First-principles data

PET-OMat-S+D3(BJ) (machine-learned potential) run on ordered Mg₀.₅Cd₀.₅SnAs₂ (space group I4̄, #82) finished: volume = 27.9 A^3/atom
PET-OMat-S (machine-learned potential) run on Cd3P2 (space group Pn-3m) finished: volume = 24.7 A^3/atom; vs measured: volume = 22.25 Å³/atom (diffraction)
DFT-PBEsol run on GeSi3O8 (space group C2), -1.5% uniaxial strain along [010] finished: volume = 14.6 A^3/atom
DFT-PBEsol run on Cs-Ag-Bi compound Cs₃Ag₃Bi₂ (space group P6̄m2, #187) finished: volume = 38.9 A^3/atom